Computed values

PBEsol gives Al8Fe6IrNi (I4/mmm) (remark: doubtful) a magnetocrystalline anisotropy K per atom (K > 0 for an easy axis) of -0.021 meV atom⁻¹ and a magneto-crystalline anisotropy energy (MAE) per volume (positive values favour an easy axis) of -0.284 MJ/m³. r2SCAN predicts that MgPb5Se6 (R32) has a volume per atom of 34.1 A^3/atom. r2SCAN gives Ge2Li2S3 (C2/m) (cell parameters taken from Li2Ge2Se3) a median ħω of optical transitions of 3.594 eV. HSE06 predicts that In3AlSn4 (Cmmm) has a calculated band gap of 0.00 eV. HSE06 predicts that Cd2Cu4S2Se6SiSn (Cm) has a calculated band gap of 1.23 eV. BEEF-vdW predicts that Ga4HgInSe8 (P-42m) has a volume per atom of 28.2 A^3/atom. PBEsol predicts that MoCo2Al (Fm-3m) (spins up-up-down-down) has a density of states N(E) averaged over approximately E_F ± 0.4 eV of 1.080 states/eV per atom, a largest local spin magnetic moment μ_spin of 0.930 Bohr magnetons and an energy referenced to the solution from a parallel initial spin alignment of 31.57 meV per Co atom. SevenNet-0+D3(BJ) (machine-learned potential) gives N8Si5Sn (F-43m) a lowest zone-center optical phonon frequency (negative if imaginary) of 201.3 cm⁻¹. vdW-DF2 predicts that BiLiS (P21/m) has an E_f of -0.87 eV per atom. r2SCAN gives LiLuNiPb (F-43m) (biaxially strained by +0.5% in the (001) plane) a calculated band gap of 0.36 eV. PBEsol predicts that CuSnZr6 (Pm-3) has a density of states N(E) averaged over approximately E_F ± 0.2 eV of 0.680 states/eV per atom. SevenNet-0 (machine-learned potential) predicts that zirconium orthosilicate (I41/amd) has a volume per atom of 11.3 A^3/atom. When ZrSiO4 (I41/amd) is measured, the volume is 10.86 Å³/atom (diffraction). PET-MAD-S 1.6 (machine-learned potential) gives KLiS2Zn (I-4m2) (cell parameters taken from RbLiZnS2) a Voigt–Reuss–Hill shear modulus of 12.63 GPa, an aggregate Young's modulus Y (VRH) of 32.42 GPa, a C11 of 76.20 GPa, a C12 of 0.11 GPa, a C13 of 7.61 GPa and a C33 of 45.68 GPa. PET-MAD-S 1.6 (machine-learned potential) predicts that Cr6Al2GaB6 (C2/m) (+1% biaxial strain in the (100) plane) has a volume per atom of 9.4 A^3/atom. AM05 gives La4Cu4As3P (Imm2) a density of states N(E) averaged over approximately E_F ± 0.4 eV of 0.618 states/eV per atom. LDA+U predicts that CsK2MnS4 (I-42m) has a magnetic moment of 0.25 μB/atom.